- NbHfN$_2$ in #187: DFT (PBE) volume 11.2 Å³/atom
- Ni$_4$Lu$_3$YSb$_4$ in #215, under 12 GPa pressure: MACE-MPA-0 (machine-learned potential) volume 18.9 Å³/atom
- Zr$_2$Si$_3$C$_2$Ge$_3$ in #160: r2SCAN meta-GGA volume 17.9 Å³/atom
- Cr$_2$TiAg$_6$F$_{18}$ in #164: PBE+U volume 15.0 Å³/atom
- NbTiCN in #123: r2SCAN meta-GGA volume 10.5 Å³/atom
- TaNb$_2$VO$_8$ in #10, +2% uniaxial deformation along [100]: DFT (PBE) volume 11.6 Å³/atom
- 8H-SiC, P63mc configuration 1 prior to optimization: Tersoff (force field) volume 10.1 Å³/atom; vs observed: volume = 10.34 Å³/atom (8-layer polytype, diffraction)
- Si$_2$CO$_6$ in #21: DFT (PBEsol) volume 11.6 Å³/atom
- NbTa$_2$C$_3$ in #71: DFT (PBEsol) volume 11.0 Å³/atom
- TiZrBa$_2$O$_6$ in #99, (001)-plane biaxial strain: -2.4%: DFT (PBE) volume 14.1 Å³/atom
- cubic FeS$_2$: PET-MAD-S 1.6 (machine-learned potential) volume 13.1 Å³/atom; vs observed: volume = 13.24 Å³/atom (diffraction)
- HfZrO4 in Cmmm, +1% uniaxial strain along [100]: DFT (PBEsol) volume 12.6 Å³/atom
- MnFe3 in Pmm2, +0.8% biaxial strain in the (010) plane: r2SCAN meta-GGA volume 10.1 Å³/atom
- ZrS$_2$ in #137: PET-MAD-S 1.6+D3(BJ) (machine-learned potential) volume 20.8 Å³/atom
- RuNi in #123: MACE-MPA-0 (machine-learned potential) volume 12.5 Å³/atom
- HfCs$_2$Cl$_3$I$_3$ in #160: DFT (PBE) volume 41.3 Å³/atom